DFT results

Compound, Space group, Case, Functional, Remark, Result, observed
Ag6InSn, P4/mmm, -, DFT (r2SCAN), -, formation energy 0.01 eV per atom, -
GaInSb2, P3m1, -2% biaxial strain in the (0001) plane, DFT (LDA), doubtful, energy relative to the unstrained cell 8.722 meV/atom, -
cubic Li8S3O, "Pm-3m, no. 221", -, DFT (r2SCAN), -, hole mass (harmonic mean over directions) 0.811 m_e, -
rhombohedral Sb2Te3 (antimony telluride), "R-3m, no. 166", +2% biaxial strain in the (0001) plane, PBE+D3(BJ), -, volume 32.0 Å³ per atom, "unstrained Sb2Te3 (R-3m): volume 31.97 Å³/atom (302 K, diffraction)"
cubic ordered Mg0.75Zn0.25O, "Pm-3m, no. 221", -, DFT-PBE, -, formation energy -2.37 eV per atom, -
W2MoS5Se, -, "sheet, +0.5% uniaxial strain along a shortest lattice vector", DFT-PBEsol, doubtful, electron affinity 4.09 eV, -
cubic LiF (lithium fluoride), "Fm-3m, no. 225", "+1% uniaxial strain along [001], other dimensions held", DFT-PBE, without LO-TO splitting, highest zone-center phonon 280 cm⁻¹, unstrained LiF (Fm-3m): highest zone-centre phonon 305.2 cm⁻¹
pyrophanite (manganese titanate), "R-3, no. 148", -3% biaxial strain in the (0001) plane, rigid-ion Morse (force field), -, "energy relative to the unstrained cell 24.17 meV/atom; mean in-plane stress, positive in tension -11.95 GPa", -
InSe (indium monoselenide), -, "two-dimensional (2D) nanosheet, +0.75% biaxial strain in its plane", TPSS, -, electron effective mass 0.19 electron masses, -
orthorhombic AlInAsSb, "Pmm2, no. 25", +2.4% uniaxial strain along [001], SCAN, -, calculated band gap 0.32 eV, -
Rb3FeAs2O8, C2/m, -, PBE+U, -, lattice constant a 9.649 Å; lattice constant b 5.694 Å; lattice constant c 8.366 Å; β of the conventional cell 90.20 °, -
orthorhombic ordered Zr0.375Ti0.625Si, "Pmm2, no. 25", at 6 GPa, PET-OMAD-S (machine-learned potential), doubtful: it relaxed to a cell whose proportions differ from the given one's by over 8%, volume 14.6 Å³ per atom, -
trirutile magnesium antimonate, -, +1.5% biaxial strain in the (001) plane, DFT-PBE, without LO-TO splitting, highest zone-center phonon 721 cm⁻¹, -
Pt, Fm-3m, -1.2% biaxial strain in the (111) plane, MEAM (force field), -, "energy relative to the unstrained cell 4.904 meV/atom; mean in-plane stress, positive in tension -4.465 GPa", -
rhombohedral ordered GaTe0.5S0.5, "R-3m, no. 166", -, SCAN, -, density of states within about 0.2 eV of the Fermi level 0.423 states/eV per atom; mean Fermi velocity 8.674 10⁵ m/s, -
InB3N4, P-6m2, -, DFT-PBE, -, lowest optical phonon at the zone centre (negative if imaginary) -545.1 cm⁻¹, -